Calculated properties

* Ag3PS4 (No. 215), ε_biax = +1% in the (111) plane: PBEsol volume per atom 21 Å^3/atom [experiment: unstrained Ag3PS4 (Pmn21): volume = 21.32 Å³/atom (diffraction)]
* Au2S (No. 224): CHGNet 0.3.0 (machine-learned potential) volume per atom 26 Å^3/atom [experiment: volume = 21.09 Å³/atom (diffraction)]
* RbK3In4Pb2Sn2 (No. 107): r2SCAN+rVV10 volume per atom 34 Å^3/atom
* Ga3AlN4 (No. 160), [11-20] axis strained uniaxially by +1.6%: PBEsol volume per atom 11 Å^3/atom
* Ta2V3CN4 (No. 156): HSE06 volume per atom 9 Å^3/atom
* FePd2Pt (No. 123): HSE12 volume per atom 15 Å^3/atom
* MgAgZn2 (No. 139): HSE06 volume per atom 17 Å^3/atom
* HgZn2CdSSe3 (Cm), -1.5% biaxial strain in the (001) plane: HSE06 volume per atom 25 Å^3/atom
* TlHgInCl6 (P312): HSE06 volume per atom 32 Å^3/atom
* KSnS3 (No. 2), ε_biax = -4.5% in the (001) plane: r2SCAN volume per atom 27 Å^3/atom
* RbZn4P2Bi (No. 166): PET-MAD-S 1.6 (machine-learned potential) volume per atom 23 Å^3/atom
* B3N2As (P3m1), at 4 GPa: PET-OMAD-S (machine-learned potential) volume per atom 8 Å^3/atom